Simulation summary

Formula, Space group, Case, Method, Remark, Result, measured
Sc3CoAu2 intermetallic, "P4/mmm, no. 123", "Mg_Sc (13-fold site), 1 in 12", DFT-PBEsol, -, mean density of states in a window of roughly ±0.4 eV centred on E_F 0.704 states/eV per atom; spin polarization P close to the Fermi level -1.06 %; net spin magnetization integrated over the cell 1.204 μ_B; highest spin magnetic moment among all atomic sites 0.566 μ_B, -
BaSr2Cu, R3m, "neutral Sr vacancy (site 2 of 2), 28-atom cell", DFT-HSE06, -, mean density of states in a window of roughly ±0.4 eV centred on E_F 0.876 states/eV per atom, -
WC-type RuB, -, "Zn_Ru, 12.5% Zn", DFT-HSE06, -, mean density of states in a window of roughly ±0.4 eV centred on E_F 0.171 states/eV per atom, -
Rh2NiAl intermetallic, "P4/mmm, no. 123", "N_i^×, 32-atom cell", HISS, -, mean density of states in a window of roughly ±0.4 eV centred on E_F 0.562 states/eV per atom, -
gamma′-Ni3Al, Pm-3m, -, SCAN+rVV10, -, mean density of states in a window of roughly ±0.4 eV centred on E_F 0.581 states/eV per atom; spin polarization P close to the Fermi level -48.90 %; highest spin magnetic moment among all atomic sites 0.343 μ_B, "ordered moment = 0.075 μB (cubic Cu3Au type (L1_2), for Ni, magnetisation)"
Pd2Si, P31m, "Pt substituting for Pd (4-fold site), 1 in 18", r2SCAN+rVV10, -, mean density of states in a window of roughly ±0.4 eV centred on E_F 0.211 states/eV per atom, -
YbPt2 intermetallic, "Fd-3m, no. 227", "Au_Pt, 1 in 16", DFT-HSE06, doubtful, mean density of states in a window of roughly ±0.4 eV centred on E_F 0.542 states/eV per atom, -
HfWNbC3, P3m1, -, MS0, -, mean density of states in a window of roughly ±0.4 eV centred on E_F 0.329 states/eV per atom, -